First-principles data

CoNiSi4 [R-3m, #166], (0001)-plane biaxial strain: +2% by DFT-PBEsol -> volume 13.0 Å³/atom
zeta-FeZn13, +4.5% [100]/[010] shear strain by PET-OMat-S (machine-learned potential) -> energy relative to the unstrained cell 4.253 meV/atom, shear stress 2.087 GPa
MnP-type PdGe [Pnma, #62], (010)-plane biaxial strain: +2% by DFT-PBEsol -> lattice constant a 5.823 Å, lattice constant b 3.455 Å, lattice constant c 6.323 Å, density 9.349 g/cm³, mean distance to the nearest neighbour 2.496 Å, shortest distance from Pd to its first shell of neighbours 2.496 Å [experimental value: PdGe (Pnma): a = 5.782, b = 3.481, c = 6.259 Å (diffraction, on the paper's own axes)]
NiO, 2D slab, in the unit cell of SnO by DFT-PBE -> work function 5.17 eV